Calculated properties

With r2SCAN, of the electrons alone, at long wavelengths, we obtain for Na2TiGeO5 (space group P4/nmm) a RI of 1.777 and a double refraction of 0.155. With r2SCAN, from the optical spectrum, we obtain for LiPt2Ga (space group Fm-3m) an intraband plasma frequency of 6.73 eV. Calculations on MgBrCl (space group No. 156) with r2SCAN+rVV10 yield an enthalpy of formation of -2.0 eV/atom. Calculations on SiTeS (space group No. 9) with r2SCAN+rVV10 yield an electron DOS mass of 1.84 m_e, a minimum directional electron effective mass of 0.47 m_e, a m*_e along the heaviest axis of 1.09 m_e, an energy of the next band above the CBM at the same k-point, relative to the CBM of 0.23 eV, a hole density-of-states effective mass of 0.73 m_e and a m_h* along the lightest direction of 0.51 m_e. Calculations on Zn2Sn2SbP3 (space group No. 25) with HSE06 yield a calculated bandgap of 0.5 eV. With PBEsol, we obtain for MgAg2 (space group No. 63) a room-temperature resistivity of 4 uOhm cm. Calculations on delta-AlO(OH) (space group No. 31) with r2SCAN yield a maximum longitudinal piezoelectric stress coefficient of 2.11 C m⁻², a maximum longitudinal piezoelectric strain coefficient of 5.3 pC/N, a maximum piezoelectric voltage constant g_33 of 46.6 mV m/N, a highest piezoelectric charge constant in shear of 4.8 pC/N, a hydrostatic piezoelectric coefficient d_h of 6.9 pC/N and a max. k_t² of 9.9 %. With G0W0@r2SCAN (with r2SCAN's spin-orbit coupling added), we obtain for YBiV2O8 (space group No. 82) a calculated lowest direct energy gap at the G0W0 level including spin–orbit interaction of 3.88 eV and a calculated E_g,dir − E_g (G0W0+SOC) of 0.03 eV. Calculations on α-GeSe with optB86b-vdW yield a cell volume per atom of 24 Å3/atom. Experimentally, it has a volume of 22.91 Å³/atom (diffraction). Calculations on BiCdSe2I (space group No. 12) with vdW-DF3-opt2 yield a cell volume per atom of 29 Å3/atom. In the lab, BiCdSe2I (C2/m) shows a volume of 29.18 Å³/atom (293 K, diffraction). With r2SCAN, we obtain for Pd2HfIn (space group Fm-3m) a width of the spectral range with hyperbolic behavior of 0.00 eV, a chroma in the L*a*b* color space of 14, a L* value of 65, an a* (CIE 1976 L*a*b*) of 13, a b* of -2 and a minimum ħω_p over polarizations of 4.59 eV. With r2SCAN, we obtain for NaCu2P2 (space group No. 139) a cell volume per atom of 15 Å3/atom.